Q: What does SevenNet-l3i5 (machine-learned potential) give for Pb2GeSn [P3m1]?
A: The average volume per atom is 35.0 Å³ per atom.

Task: estimate the r²SCAN result for tetragonal indium aluminum nitride (InAl₇N₈) [No. 123].
Answer: calculated band gap Eg 2.96 eV

Task: estimate the GGA-PBE result for rhombohedral hafnium tantalum carbide (HfTaC₂) [No. 166] (+2.4% uniaxial strain along [1-100]).
Answer: average volume per atom 12.0 Å³ per atom

Q: What does PET-OMat-S (machine-learned potential) give for monoclinic Na₃BN₂ [No. 14] (-0.8% biaxial strain in the (100) plane)?
A: The average volume per atom is 13.9 Å³ per atom.
Measurements on unstrained Na3BN2 (P21/c) find a volume of 13.87 Å³/atom (diffraction).

Task: estimate the GGA-PBEsol result for VMoGeSi3 [Amm2] (at 1.5 GPa).
Answer: density of states N(E) averaged over approximately EF ± 0.2 eV 0.365 states/eV per atom

Task: estimate the GGA-PBEsol result for monoclinic In₅AlP₄As₂ [No. 8].
Answer: mass per unit volume 4.779 g/cm3, mean nearest-neighbour distance 2.484 angstrom, a 7.189 angstrom, cell parameter along the b axis 12.47 angstrom, unit-cell edge length c 7.191 angstrom and conventional unit cell angle β 109.5 °

Task: estimate the LDA result for cubic LiAg₇ intermetallic [No. 225] (remark: without LO-TO splitting).
Answer: highest optical phonon frequency at Γ 297 1/cm

Q: What does GGA-PBE give for cuprite cuprous oxide (+2.4% biaxial strain in the (110) plane)?
A: The min. optical phonon freq. at Γ (imag. as negative) is 61.70 1/cm.

Q: What does PW91 give for rhombohedral indium gallium copper oxide (InGaCuO₄) [No. 160] (-1% uniaxial strain along [0001])?
A: The magnetization M is 0.14 μB per atom.

Task: estimate the rev-vdW-DF2 result for monoclinic tungsten molybdenum telluride (WMoTe₄) [No. 8].
Answer: calculated band gap Eg 0.81 eV

Task: estimate the rev-vdW-DF2 result for SnGe7Se5Te3 [Pm].
Answer: direction-averaged hole mass mh (harmonic mean) 0.316 m0

Task: estimate the MACE-MPA-0+D3(BJ) (machine-learned potential) result for rhombohedral MgZnSi₂O₆ [No. 146].
Answer: elastic stiffness coefficient c44 66.65 GPa, VRH Poisson's ratio 0.284, polycrystalline longitudinal sound velocity 8.580 km/s, transverse elastic wave velocity in the polycrystal 4.713 km/s and elastic Debye temperature θD 752.9 K

Task: estimate the GGA-PBEsol result for orthorhombic CoFe intermetallic [No. 65] (+1% uniaxial strain along [001]).
Answer: average volume per atom 10.9 Å³ per atom
Measurements on unstrained CoFe (Pm-3m) find a volume of 11.66 Å³/atom (diffraction).

Task: estimate the LDA result for a two-dimensional crystal of zinc bismuth telluride (ZnBi₂Te₄) (+1.2% biaxial strain in its plane).
Answer: calculated band gap Eg 0.52 eV

Task: estimate the GW (G₀W₀@PBE) result for cubic perovskite lead metastannate.
Answer: calculated band gap Eg 2.60 eV
When PbSnO3 (Fd-3m) is measured, the band gap is 2.8 eV (powder, UV-vis diffuse reflectance).

Q: What does GGA-PBEsol give for orthorhombic Pb₂GeSiO₈ [No. 35] (+1.5% biaxial strain in the (010) plane, other dimensions held)?
A: The elastic strain energy is 7.723 meV per atom and the average of the two in-plane principal stresses (tension taken as positive) is 7.085 GPa.